DFT results

- cubic In$_3$ZrN$_4$ [Pm$\bar{3}$m]: PBEsol bulk modulus 183 GPa
- HfPtS4 [P2/m], -3.6% biaxial strain in the (100) plane: GW (G₀W₀@PBE) computed smallest direct gap 1.461 eV
- BiSbTe3 [P3m1]: HSE06@PBE computed band gap 0.52 eV
- trigonal ZrHf$_2$Se$_6$ [P$\bar{3}$m1]: PBE computed band gap 0.00 eV
- orthorhombic PtZrSi$_2$ [Pmc2$_1$], -1% uniaxial deformation along [010]: PBEsol longest distance from Si to its first shell of neighbours 3.067 Å, mean transverse strain 0.481 %
- cubic AlNiCuAg [F$\bar{4}$3m]: PBEsol formation energy -0.14 eV per atom
- trigonal InAu$_3$ [P$\bar{3}$m1]: rSCAN (remark: doubtful: it includes the strain energy of another functional's geometry) formation energy -0.02 eV per atom
- cubic TiCs$_2$Cl$_6$ [Fm$\bar{3}$m]: GW (G₀W₀@PBEsol) computed band gap 4.96 eV [observed: TiCs2Cl6 (Fm-3m): optical gap = 2.54 eV (film, optical absorption onset)]
- MoRuSe2Te2 [P2/m]: PET-OMat-S (machine-learned potential) shear modulus (Hill average) 54.58 GPa, Young's modulus (Hill average) 137.2 GPa
- Ca2BeF6 [Immm]: PBE+D3(BJ) hole mass (harmonic mean over directions) 3.175 m_e
- trigonal Ga$_3$PAs$_2$ [P3m1]: LDA computed band gap 0.83 eV
- orthorhombic Ge$_3$Si$_7$ [Imm2], +1.6% biaxial strain parallel to (001): GFN1-xTB (tight binding) energy relative to the unstrained cell 4.257 meV/atom, mean in-plane stress, positive in tension 1.847 GPa
- monoclinic Ga$_5$InN$_4$As$_2$ [Cm], -3% uniaxial deformation along [010]: MACE-MPA-0 (machine-learned potential) energy relative to the unstrained cell 3.801 meV/atom, uniaxial stress, positive in tension -2.517 GPa
- monoclinic VTiNb$_2$S$_8$ [Cm], +3% biaxial strain parallel to (001): PBE density of states within about 0.4 eV of the Fermi level 0.471 states/eV per atom, spin polarisation near the Fermi level 28.19 %, largest spin moment on one atom 1.098 μB
- monoclinic WHfLi$_2$O$_6$ [C2], -0.8% uniaxial deformation along [001]: CHGNet 0.3.0 (machine-learned potential) volume 12.7 Å³ per atom
- VWN2Se2 [P4/mmm], +1.5% biaxial strain in the (001) plane: PBE+D3(BJ) (remark: doubtful: the average over energy may be far from the value at the Fermi level itself, and can even change the other way) density of states within about 0.2 eV of the Fermi level 0.605 states/eV per atom, spin polarisation near the Fermi level 18.49 %
- Li4Mg8Gd [C2/m]: PBE+U lattice constant a 11.58 Å, lattice constant b 10.13 Å, lattice constant c 5.770 Å, β of the conventional cell 118.7 °
- hexagonal PbPtMg$_2$ [P6$_3$/mmc]: LDA computed band gap 0.00 eV
- monoclinic Ge$_2$Si$_3$O$_{10}$ [C2]: r2SCAN formation energy -2.49 eV per atom
- monoclinic BiSbS$_3$ [C2/m]: PBE+D3 (remark: doubtful: it includes the strain energy of another functional's geometry) formation energy -0.32 eV per atom
- hexagonal Sn$_2$Cu$_2$CeLa [P$\bar{6}$m2]: PBEsol net magnetic moment 0.12 μB per atom
- orthorhombic ZnSiO$_3$ [Ibam], (100) in-plane biaxial strain of +2%, no out-of-plane cell relaxation: PBEsol computed band gap 3.24 eV
- tetragonal Hf$_3$GeO$_8$ [P4/mmm]: MACE-MPA-0 (machine-learned potential) formation energy -3.01 eV per atom
- orthorhombic VNaCsO$_3$ [Cmcm]: PBE+U lattice constant a 6.053 Å, lattice constant b 11.47 Å, lattice constant c 5.668 Å
- cubic CoTi [Pm$\bar{3}$m], +0.75% biaxial strain parallel to (001): PBEsol (remark: doubtful) net magnetic moment 0.37 μB per atom
- tetragonal CrWHf$_2$N$_2$ [P4mm]: PBEsol density of states within about 0.2 eV of the Fermi level 0.456 states/eV per atom
- MoRu [P-6m2], +1.2% biaxial strain in the (0001) plane: PBEsol lattice constant a 2.772 Å, lattice constant c 4.367 Å, density 11.26 g/cm³, mean distance to the nearest neighbour 2.707 Å, shortest distance from Ru to its first shell of neighbours 2.707 Å, longest distance from Ru to its first shell of neighbours 2.772 Å
- Fe6PtMn [P4/mmm]: PET-OMat-S (machine-learned potential) volume 12.1 Å³ per atom
- hexagonal HfAlN$_2$F [P$\bar{6}$m2]: PET-MAD-S 1.6 (machine-learned potential) shear modulus (Hill average) 69.84 GPa, Young's modulus (Hill average) 186.8 GPa, elastic constant C11 283.7 GPa, elastic constant C12 173.8 GPa, elastic constant C13 50.02 GPa, elastic constant C33 646.6 GPa
- rhombohedral SrGeCO [R3m]: PBEsol formation energy 0.17 eV per atom
- InSb$_3$Se$_3$Te$_3$, two-dimensional structure, lattice parameters set to BiSb$_3$Se$_3$Te$_3$ values: LDA (remark: doubtful) electron affinity 5.02 eV
- TiTaCSi [R3m], at 6 GPa: PBEsol density of states within about 0.2 eV of the Fermi level 0.564 states/eV per atom, mean Fermi velocity 4.499 10⁵ m/s